First-principles data

* B2CaHfO6 [R-3c, rhombohedral], (0001)-plane biaxial strain: -3.6%: DFT (r2SCAN) cell volume per atom 10.9 Å^3/atom
* AgCo2Zr2 [Immm, orthorhombic], (001)-plane biaxial strain: -0.75%: DFT (r2SCAN) lattice parameter a 4.230 angstrom, b 5.238 angstrom, lattice parameter c 7.418 angstrom, D_calc 8.249 g cm⁻³, average nearest-neighbor distance 2.445 angstrom, minimum distance from Ag to its nearest neighbors 2.611 angstrom
* TiTaO4 [I41md]: AM05 magnetic moment per atom 0.15 μB/atom
* elpasolite Cs2F6InNa: DFT (LDA) computed smallest valence-to-conduction band gap at the same k-point 5.412 eV
* Cd4Mo [Im-3m, cubic]: HISS (remark: without LO-TO splitting) highest Γ-point phonon frequency 208 cm⁻¹
* Ga3Al4P7 [R3m]: DFT (r2SCAN) (remark: without LO-TO splitting) highest Γ-point phonon frequency 481 cm⁻¹
* C3Ge2Mo [P3m1, trigonal], same cell size and shape as MoSi2C3: DFT (r2SCAN) lowest optical phonon frequency at Γ (imaginary shown as negative) 89.31 cm⁻¹
* CsAu [Fm-3m]: LC-ωPBE cell volume per atom 51.5 Å^3/atom; vs experimental value: CsAu (Pm-3m): volume 38.60 Å³/atom (293 K, diffraction)
* Cd6SSeTe4 [Cm, monoclinic]: hybrid DFT (HSE06) computed energy band gap 1.58 eV
* O12Tl6W [R-3, rhombohedral], same cell size and shape as Sc6WO12: DFT (r2SCAN) lowest optical phonon frequency at Γ (imaginary shown as negative) 73.18 cm⁻¹
* AgAlBrCl3 [P1, triclinic]: mTASK CBM effective mass 0.71 m0
* SrHfNb2O8 [C2/m]: CHGNet 0.3.0+D3(BJ) (machine-learned potential) (remark: doubtful: it relaxed to a cell whose proportions differ from the given one's by over 8%) Debye temperature from elastic wave velocities 279.6 K
* CuMoZn [P4mm, tetragonal], same cell size and shape as MoIrZn: DFT (PBEsol) near-Fermi-level density of states (DOS, window half-width ≈ 0.2 eV) 0.460 states/eV per atom, intraband plasma frequency ω_p (isotropic average) 5.260 eV, free-carrier plasma energy in the ab plane 5.740 eV, bare c-axis plasma frequency ω_p,c 4.136 eV, mean ρ_0 × λ over crystal directions 11.07 10⁻¹⁶ Ω m², in-plane ρλ product 9.740 10⁻¹⁶ Ω m²
* BaFMgO4P [C2/c, monoclinic]: DFT (PBEsol) computed energy band gap 5.11 eV
* B2ScW [Amm2, orthorhombic]: optB88-vdW near-Fermi-level density of states (DOS, window half-width ≈ 0.2 eV) 0.346 states/eV per atom, avg. Fermi velocity v_F 4.707 10⁵ m/s
* KRbSnZn [P21/m, monoclinic], (001)-plane biaxial strain: +3.6%: hybrid DFT (HSE06) longest Rb bond length in the first coordination shell 4.567 angstrom, strain perpendicular to the (001) plane -3.891 %
* Cl6LaLi2Na [R3, rhombohedral]: DFT (r2SCAN) orientationally averaged electronic relative permittivity ε_r,∞ 2.828, long-wavelength index of refraction (isotropic average) 1.681, birefringence (n_e − n_o) -0.018
* LaLuNb2S8 [I-4, tetragonal]: DFT (PBEsol) (remark: doubtful) orientationally averaged electronic relative permittivity ε_r,∞ 10.40, long-wavelength index of refraction (isotropic average) 3.224
* rhombohedral barium titanium oxide, (11-20)-plane biaxial strain: +0.8%: DFT (PBEsol) computed smallest valence-to-conduction band gap at the same k-point 2.732 eV; vs experimental value: unstrained BaTiO3 (tetragonal, P4mm): smallest direct gap 3.13 eV (single crystal, 298 K, from k^2 extrapolation, optical absorption edge)
* ZrW2O8 (zirconium tungstate) [P-3m1, trigonal]: HISS computed energy band gap 5.84 eV; vs experimental value: ZrW2O8 (P213): band gap 4.0 eV (powder)
* PbS2 (lead disulfide) [Pnnm, orthorhombic]: r2SCAN50 computed smallest valence-to-conduction band gap at the same k-point 3.845 eV
* H3Na2Rb [Immm, orthorhombic], under uniaxial strain of -0.75% in the [001] direction: DFT (LDA) strain-induced change in total energy 0.203 meV/atom, uniaxial tensile stress (negative in compression) -0.281 GPa
* AlNaS2 [P-4m2, tetragonal]: PET-OMAD-S (machine-learned potential) lowest optical phonon frequency at Γ (imaginary shown as negative) 91.99 cm⁻¹
* Na2LaScTe4 [P2/m]: r2SCAN+rVV10 directional harmonic mean hole mass ⟨1/m_h*⟩⁻¹ 0.408 m0
* CuPPtS2 [Cmc21, orthorhombic]: hybrid DFT (HSE06) cell volume per atom 16.5 Å^3/atom
* P3Cl [Cmc21]: SevenNet-l3i5+D3(BJ) (machine-learned potential) (remark: doubtful: it relaxed to a cell whose proportions differ from the given one's by over 8%) cell volume per atom 19.2 Å^3/atom
* Rb2SrCdCl6 [Fm-3m], on the lattice of Cs2SrCdCl6: DFT (PBEsol) lowest optical phonon frequency at Γ (imaginary shown as negative) -54.55 cm⁻¹, orientationally averaged electronic relative permittivity ε_r,∞ 2.815, long-wavelength index of refraction (isotropic average) 1.678, birefringence (n_e − n_o) 0.000
* Mg2S3SeZn2 [Pm, monoclinic]: DFT (r2SCAN) lattice parameter a 6.451 angstrom, b 3.960 angstrom, lattice parameter c 6.867 angstrom, D_calc 3.356 g cm⁻³, average nearest-neighbor distance 2.378 angstrom, lattice angle β of the conventional cell 90.13 °
* As3B3In2Sb2 [Imm2, orthorhombic], at 16 gigapascals: DFT (PBEsol) b 3.635 angstrom, D_calc 6.910 g cm⁻³
* B2 barium monotelluride: AFQMC incompressibility 38 GPa; vs experimental value: bulk modulus 27.5 GPa (8-coordinate, high-pressure phase)
* As3Cd3GaIn2S3 [Cm, monoclinic]: DFT (PBEsol) E_f -0.43 eV/atom
* TiTaCu [P4/nmm], at 3 GPa: DFT (r2SCAN) near-Fermi-level density of states (DOS, window half-width ≈ 0.2 eV) 0.880 states/eV per atom